PET-OMat-S (machine-learned potential) run on SnGe2Si3N8 (Pm), at 15 GPa finished: atomic volume = 11.1 Å^3/atom
GGA-PBEsol run on CuPt-ordered InGaSb2 (R3m), +1% biaxial strain in the (0001) plane finished: atomic volume = 32.0 Å^3/atom
LDA run on GaP finished: atomic volume = 19.9 Å^3/atom; vs observed: volume = 20.24 Å³/atom (diffraction)
r²SCAN run on In2AlP3 (I-4m2) finished: atomic volume = 23.8 Å^3/atom